We ran r2SCAN+rVV10 on the (001) surface of Zn5SeS4 in I-4m2 and found that its surface energy is 0.85 J m-2. We ran derived from HSE06, and from the study of self-trapping (r2SCAN+rVV10, with the carrier's self-interaction removed), with any spin-orbit correction on spinel MgIn2S4 and found that its calculated energy gap, corrected for any spin-orbit coupling, minus the depth of the self-trapped hole (STH) state measured from the VBM is 2.28 eV. When PuHgBi2 in P4/mmm is calculated with r2SCAN, the rigidity modulus is 15 GPa and the Young's modulus is 40 GPa. We ran r2SCAN on neutral v(Te) in KBiGeTe3 in P3m1 (in the tellurium-rich limit) and found that its ΔEf is 1.91 eV. We ran r2SCAN on Hf5NiAs3 in P63/mcm and found that its net magnetic moment μ is 0.00 μB per atom. We ran r2SCAN on the (131) face of BaNiO2 in Cmcm (spin-unpolarized) (remark: may be polar) and found that its surface energy is 1.10 J m-2. When the (001) face of InAsO3 in Pnma is calculated with r2SCAN+rVV10, the ionization energy (IE) calculated with a semilocal XC functional is 6.10 eV and the semi-local DFT electron affinity (EA) is 3.48 eV. We ran r2SCAN+rVV10 on the (010) face of Cs2TeO4 in Pnma and found that its surface energy is 0.31 J m-2. We ran r2SCAN+rVV10 on the (100) surface of BiAuO3 in Pnma and found that its ionization potential is 6.02 eV. When the (021) surface of LaSnGe in Cmcm is calculated with r2SCAN, the workfunction is 3.65 eV. When RuSbS in P21/c is calculated with r2SCAN+rVV10, the ΔEf is -0.55 eV atom⁻¹. We ran r2SCAN+rVV10 on the (01-13) surface of U2C2Se in P-3m1 and found that its workfunction is 3.62 eV. When NbPt2 in Immm is calculated with r2SCAN, the ΔEf is -0.77 eV atom⁻¹. We ran G₀W₀@r2SCAN on petedunnite (CaZnSi2O6) in C2/c (gap: G0W0) and found that its calculated minimum direct G0W0 band gap without excitonic effects is 7.57 eV. We ran r2SCAN on CdZnTe2 in I-42d and found that its optical dielectric constant calculated with r2SCAN is 7.73. When Bi2CoTcO6 in C2/c is calculated with r2SCAN+U, the ΔEf is -1.46 eV atom⁻¹. When Cu12VAs3S16 in R3c is calculated with r2SCAN, the crystal density is 4.45 g/cm³, the energy relative to competing phases is 22 meV/atom and the cohesive energy Ec is 3.74 eV atom⁻¹. When BiGaSe in Pnma is calculated with HSE06, the calculated Eg^dir is 1.13 eV and the calculated band gap including spin-orbit coupling is 0.44 eV. We ran r2SCAN on the (111) face of Ag26CrF27 in Fm-3m and found that its surface energy is 0.33 J m-2. When HgZn3Se4 in I-42m is calculated with r2SCAN+rVV10, the calculated Eg^dir is 1.09 eV. We ran r2SCAN on ZrMo2Al4 in I4/mmm and found that its rigidity modulus is 90 GPa and its Young's modulus is 226 GPa. When ScAuAl in P-62c is calculated with r2SCAN, the average energy of a set of vacancies is 1.69 eV. We ran r2SCAN+rVV10 on neutral v(Te) in PbSn3Te4 in Pm-3m (in the tellurium-rich limit) and found that its ΔEf is 2.12 eV. When BeCdSn2P4 in I-4 is calculated with DD-r2SCANH with spin-orbit coupling, the DD-r2SCANH minimum direct gap minus fundamental gap is 0.03 eV. When langasite-type Sr3Ga3NbSi2O14 is calculated with HSE06, the calculated Eg^dir is 5.43 eV and the calculated band gap including spin-orbit coupling is 5.34 eV. We ran r2SCAN on FeNi3Be2 in P4/mmm and found that its root mean square Fermi velocity is 6.20 10⁵ m/s, its plasma frequency along the a axis is 5.79 eV, its b-axis plasma frequency is 5.79 eV and its plasma frequency for light polarized along c is 6.10 eV. We ran r2SCAN on UPt2Si in Pnma and found that its net magnetic moment μ is 0.00 μB per atom. We ran r2SCAN on a dilute solid solution of tantalum in tetragonal Cr2B and found that its dissolution energy of tantalum is 0.31 eV, its enthalpy of solution of Ta at saturation is 1.34 eV and its V(cell with one Ta solute) − V(pristine cell) is 7.4 Å3. When AgZn2InS4 in I-42m is calculated with HSE06, the ΔEf is -0.75 eV atom⁻¹. We ran HSE06 on Cu2CdSiTe2S2 in Fmm2 and found that its calculated Eg^dir is 1.26 eV and its calculated band gap including spin-orbit coupling is 1.14 eV. When the (100) face of Y16CuZn7S32 in P-43m is calculated with r2SCAN, the workfunction is 5.87 eV. We ran HSE06 on α-Li3BN2 and found that its volume is 9.2 Å³ per atom. As measured, it has a volume of 9.45 Å³/atom (diffraction).